| compound | symmetry | case | theory | remark | result | experiment |
|---|---|---|---|---|---|---|
| tetragonal Br5ClRb2Zr | I4mm | - | HSE06 | - | V/N 35.3 Å³ per atom | - |
| zinc-blende boron nitride | - | - | mBEEF | - | calculated widest band gap in the vicinity of the Fermi level 5.059 eV; calculated occupied-unoccupied gap 5.059 eV | band gap 6.36 eV (zinc blende, 8 K, luminescence excitation spectroscopy) |
| tetragonal ordered Mg7In0.5Ga0.5 | P4/mmm | Li(Ga), 1/4 substitution | BEEF-vdW | doubtful | density of states N(E) averaged over approximately EF ± 0.4 eV 0.396 states/eV per atom | - |
| orthorhombic barium ruthenium oxide Ba4Ru3O10 | Cmce | P(O) (site 1 of 4), 1/20 substitution | r2SCAN | - | ΔE_sub 4.38 eV | - |
| Sc3PdGe3 | C2/m | (100) surface, 9.5 Å film | optPBE-vdW | - | density of states N(E) averaged over approximately EF ± 0.2 eV 0.696 states/eV per atom | - |
| monoclinic CoPd3 intermetallic | C2/m | - | mBEEF | - | density of states N(E) averaged over approximately EF ± 0.4 eV 1.011 states/eV per atom; spin polarization ratio near the Fermi energy -44.07 %; largest local magnetic moment (spin contribution) 2.141 μB | CoPd3 (alloy, Fm-3m): ordered moment 2 μB (for Co, neutron diffuse scattering) |
| NaAg2Cl3 | I4/mmm | (100) surface, 5.8 Å film | HSE06 | - | average nearest-neighbor distance ⟨dNN⟩ 2.713 Å; z_max − z_min of the slab's atomic positions 4.055 Å; minimum atomic pair distance r_min 2.690 Å | - |
| rhombohedral tungsten trioxide | R-3c | - | SCAN+rVV10 | - | threshold energy for strong absorption (10 per micrometer) 2.071 eV; spectral reflectance at 589 nm 34.75 %; real refractive index (589 nm) 3.783; extinction coefficient k at 589 nm 0.561; real refractive index (193 nm) 1.087; extinction coefficient k at 193 nm 1.276 | WO3 (P21/c): refractive index 2.5 (single crystal, 298 K, mean of principal indices, modified Chaulnes method) |
| hexagonal iron arsenide Fe3As (0001) surface | P63/mmc | 10.5-Å-thick slab | r2SCAN+rVV10 | - | net spin moment 2.07 μB per atom | - |
| monoclinic CdGe2O6Sn (001) surface | C2/c | 5.3-Å-thick slab | MACE-MPA-0 (machine-learned potential) | - | specific surface energy 0.34 J m⁻² | - |
| hexagonal SrIn5 intermetallic | P6/mmm | neutral V(Sr), supercell of 36 atoms | HSE06 | doubtful | density of states N(E) averaged over approximately EF ± 0.4 eV 0.435 states/eV per atom | - |
| WP2 | Cmc21 | (100) surface, 4.7 Å film | r2SCAN | - | calculated E_gap 0.00 eV | bulk WP2 (Cmc21): band gap 0 eV (a metal, no gap) |